Computed values

* wurtzite GaN (space group P6₃mc), (11-20)-plane biaxial strain: +3%, cell clamped out of plane: DFT (PBE) calculated band gap 1.2 eV [experiment: unstrained GaN (wurtzite, P63mc): band gap = 3.5 eV]
* Al₂Zr₅C₃ (space group R-3m): DFT (PBEsol) bulk modulus 143 GPa
* CuPt-ordered GaInP₂ (space group R3m), (0001) plane strained biaxially by +1.5%: MACE-MPA-0 (machine-learned potential) volume 24 Å³ per atom
* TiRuIrAl (space group P4mm): DFT (PBE) volume 14 Å³ per atom
* Ti₂PbSrO₆ (space group P4/mmm), (001)-plane biaxial strain: +2.25%, cell clamped out of plane: DFT (PBEsol) (remark: doubtful) mean electron effective mass 0.64 electron masses
* MnNi₃Cs₂F₁₂ (space group R-3m): PBE+U volume 16 Å³ per atom
* SiO₂ (space group P1), (001) plane strained biaxially by -1%: DFT (LDA) mean electron effective mass 3.76 electron masses [experiment: SiO2 (amorphous): electron mass = 0.5 m_e (film, tunnelling effective mass, thermally grown thin oxide, Fowler-Nordheim tunnelling)]
* Mo₇WN₈ (space group P3m1), (0001) plane strained biaxially by +0.5%: DFT (LDA) density of states within about 0.4 eV of the Fermi level 0.380 states/eV per atom
* GeSi₃C₃Sn (space group P3m1), uniaxial strain ε = -0.8% along [11-20]: DFT (LDA) density of states within about 0.2 eV of the Fermi level 0.135 states/eV per atom
* Ga3ScO6 (space group R32): revPBE (remark: doubtful: it includes the strain energy of another functional's geometry) energy relative to the R3 order 2.864 meV/atom
* BaSrHf2O6 (space group Fm-3m): MACE-MPA-0+D3(BJ) (machine-learned potential) volume 14 Å³ per atom
* zinc-blende HgTe: DFT (PBEsol) formation energy -0.2 eV per atom [experiment: formation enthalpy = -7.6 kcal/mol (298 K)]